First-principles data

When Sr2Ni7F18 (P-1) is calculated with r2SCAN, the largest spin moment on one atom is 1.750 μB. We ran PBE+U on NiFeSc2O6 (P2_1/c) and found that its largest spin moment on one atom is 4.190 μB. We ran r2SCAN+rVV10 on Cu2Ni2N (P4/mmm) (+1.6% uniaxial strain along [110]) and found that its largest spin moment on one atom is 0.536 μB. When BiTiLa2O6 (R3) is calculated with HSE06, the largest spin moment on one atom is 0.117 μB. We ran PBE on Ta4Nb2Ni7 (R-3m) and found that its largest spin moment on one atom is 0.000 μB. When Cr2LaBO6 (R32) (+0.75% shear strain between [1-100] and [0001]) is calculated with PBE, the largest spin moment on one atom is 2.546 μB, the energy relative to the unstrained cell is 0.060 meV/atom and the shear stress is 0.239 GPa. We ran r2SCAN on CrSrI6O18 (R3) and found that its largest spin moment on one atom is 2.080 μB. When yavapaiite-type MoBaP2O8 is calculated with WC, the largest spin moment on one atom is 1.338 μB. As measured, it has an ordered moment of 1.42 μB (for Mo, with a calculated covalent form factor, at 1.5 K, by neutron diffraction, on a powder). We ran PW91 on sodium chromite (C2/m) and found that its largest spin moment on one atom is 2.663 μB. When MnBaSb2 (I4/mmm) is calculated with PBEsol, the largest spin moment on one atom is 3.607 μB. Experiment gives it an ordered moment of 3.95 μB (for Mn, at 4 K, by neutron diffraction, on a single crystal). We ran HSE06 on CrTaN2 (P4/mmm) (+3% biaxial strain in the (001) plane) and found that its largest spin moment on one atom is 3.215 μB. We ran PBE on Ni2SnP2 (Cmcm) and found that its largest spin moment on one atom is 0.000 μB. We ran PBE on Mn3Cu9La2As7 (Pm) and found that its largest spin moment on one atom is 3.850 μB. When Co5Ba2Si4 (Cmce) is calculated with PBE, the largest spin moment on one atom is 0.000 μB. When Fe3NaO2F6 (P2_1/c) is calculated with r2SCAN, the largest spin moment on one atom is 4.180 μB. When CoBr2 (P-3m1) (spins ferromagnetic) is calculated with r2SCAN, the largest spin moment on one atom is 2.573 μB. Measurements on CoBr2 (hexagonal, P-3m1) find an ordered moment of 2.8 μB (for Co, neutron diffraction).